DFT results

At the DFT (PBEsol) level, a (11-20) slab of WB2 (space group R-3m) (d_slab = 6.0 Å) shows a vacuum work function of 4.9 eV.

According to r2SCAN meta-GGA, neutral Pt_Ge (4-fold site) in Ca2Cu4PtGe3 (space group P-4m2) (30 atoms/cell) has an average DOS within approximately ±0.4 eV of the Fermi level of 0.392 states/eV per atom.

At the mBEEF level, SnSi6Ge5 (space group P1) (remark: doubtful: it includes the strain energy of another functional's geometry) shows a formation energy referenced to the P21 phases of SiGe and SnSi of 16.70 meV atom⁻¹.

At the r2SCAN meta-GGA level, K4Ta3BiO12 (space group Im-3m) shows a lattice parameter a of 8.069 angstrom, a theoretical density of 6.954 g cm⁻³, a mean NN distance of 2.162 angstrom and an average bond length from K to its 12 closest atoms of 2.853 angstrom.

At the DFT (PBEsol) level, Ni_Ir in IrPt3 (space group Pm-3m) (1/8 substitution) shows a substitutional energy of -0.5 eV.

According to HISS, a (11-20) slab of Co3Cu (space group R-3m) (d_slab = 6.1 Å) (remark: doubtful: the cells may be in different spin or electronic states, so their differences needn't come from the stated change) has a vacuum work function of 4.2 eV.

According to HSE06 hybrid DFT, neutral Vac_Ta (9-fold site) in Ta2Si (space group Pnma) (Si-rich case, periodic cell with 24 atoms) (remark: doubtful: it includes the strain energy of another functional's geometry) has a defect formation energy of 3.0 eV.

According to r2SCAN+rVV10+SOC, a 2D sheet of Hf2Ti2SnS10 (space group C2/m) (layer count 1) has an ionisation energy of 6.6 eV.

According to rev-vdW-DF2, SrIrRhO6 (space group P312) has an average DOS within approximately ±0.4 eV of the Fermi level of 0.690 states/eV per atom, a spin polarization P close to the Fermi level of 8.11 % and a largest local spin magnetic moment μ_spin of 0.702 μB.

At the MS-PBEl level, a neutral Ru-on-Al antisite in RuAl12 (space group Im-3) (26-atom cell) shows an average DOS within approximately ±0.4 eV of the Fermi level of 0.332 states/eV per atom.

According to HSE06 hybrid DFT, BeZn2STe2 (space group P63mc) has a lattice parameter a of 4.053 angstrom, a c of 20.00 angstrom, a theoretical density of 4.986 g cm⁻³, a mean NN distance of 2.379 angstrom and a shortest interatomic distance of 2.094 angstrom.

According to DFT (PBEsol), a film, in (10-11) orientation, of Cr2Pd2C (slab thickness of about 7 Å, indexed in the ordered cell, Cr atoms nearest the surface replaced with Ti) has an average DOS within approximately ±0.2 eV of the Fermi level of 0.831 states/eV per atom.

At the vdW-DF-cx level, F_N (next to 3 Ta and 3 V) in ordered Ta0.5Nb0.5VN2 (space group P-6m2) (1/16 substitution) (remark: doubtful: it includes the strain energy of another functional's geometry) shows a substitutional energy of 1.9 eV.

According to HSE03, a (110) slab of La3ScZn4 (space group P4/mmm) (d_slab = 4.9 Å) has a vacuum work function of 3.0 eV.

According to DFT (PBEsol), Ca2ZrO4 (space group Pbam) has an electron effective mass m* of 0.91 m_e.

At the DFT (PBEsol) level, ordered LaPd2Ga1.5Al0.5 (space group C222) shows an average DOS within approximately ±0.4 eV of the Fermi level of 0.661 states/eV per atom.

According to TASK, a 2D sheet of Bi2Se2Te (space group R3m) (2-layer) (remark: doubtful) has an ionisation energy of 5.0 eV.

According to DFT (PBEsol), Ba substituting for K in KFeFCl2 (space group P4/mmm) (1 in 6) has a calculated widest gap in the density of states around EF of 1.437 eV and a calculated HOMO-LUMO gap of 0.000 eV.

According to DFT (PBEsol), InGa5Sb6 (space group P-4m2) has a calculated HOMO-LUMO gap of 0.000 eV.

According to r2SCAN meta-GGA, Co_Ni (next to 3 Ge, 3 Ni, 1 Pt and 3 Si) in Pt3Ni5Ge3Si5 (space group Cm) (1/10 substitution) has an average DOS within approximately ±0.4 eV of the Fermi level of 0.299 states/eV per atom.

According to r2SCANh, neutral Mg_Ti in inverse spinel Mg2TiO4 (space group Imma) (28 atoms/cell) has a calculated widest gap in the density of states around EF of 2.945 eV, a calculated HOMO-LUMO gap of 0.000 eV, a net spin magnetisation per cell of 2 μB and a largest local spin magnetic moment μ_spin of 0.338 μB.

According to r2SCAN+SOC, La2AsSe (space group I41/amd) has an average DOS within approximately ±0.4 eV of the Fermi level of 0.415 states/eV per atom.

At the MS-PBEl level, a (010) slab of MgAuAg3 (space group Cmcm) (d_slab = 10.4 Å) (remark: doubtful: it includes the strain energy of another functional's geometry) shows a surface energy γ of 0.9 J m⁻².

At the HSE06 hybrid DFT level, a (010) slab of TiSi2-type RuAl2 (d_slab = 12.0 Å) shows a calculated band gap of 0.0 eV. As measured, bulk RuAl2 (Fddd) has a band gap of 0.3 eV (polycrystal, 95% dense, Arrhenius fit of resistivity above 500 K).

At the MGGAC level, a 2D sheet of ZrS2Br2 (space group P-1) (4-layer) (remark: doubtful: the cell may not be fully relaxed) shows an ionisation energy of 6.6 eV.

According to EAM (force field), Co6NiAgCu4 (space group Cm) has a polycrystalline shear wave velocity of 2.335 km/s and a ΘD (elastic) of 341.2 K.

According to r2SCAN meta-GGA, Pt_Ni (next to 12 Ni) in Ni7Sn (space group Fm-3m) (1/28 substitution) (remark: doubtful) has a net spin magnetisation per cell of 14.34 μB.

At the PBEsol+DMFT level, a (110) slab of IrRhCoAl3 (space group P4mm) (d_slab = 8.3 Å) shows a largest persistent d-electron local moment in the paramagnet of 0.387 μB, a largest equal-time local magnetic moment of any d shell of 1.427 μB and a mass enhancement m*/m of 1.360.

According to HSE06 hybrid DFT, a (110) slab of Y2NiZn (space group Fm-3m) (d_slab = 7.3 Å) (remark: doubtful: it includes the strain energy of another functional's geometry) has a surface energy γ of 1.1 J m⁻².

At the SCAN+rVV10 level, a (100) slab of Ti3Ag (space group P4/nmm) (d_slab = 8.6 Å) shows a calculated band gap of 0.0 eV.

At the mBEEF level, Sn substituting for Si (3-fold site) in Yb3Si5 (space group P31m) (1 in 15) (remark: doubtful: it includes the strain energy of another functional's geometry) shows a substitutional energy of -0.2 eV.

According to r2SCAN meta-GGA, a (110) slab of CaYCu2Ga4 (space group Amm2) (d_slab = 8.9 Å) has a mean NN distance of 2.551 angstrom, a separation of the film's two opposite outermost atomic planes of 8.055 angstrom and a shortest interatomic distance of 2.405 angstrom.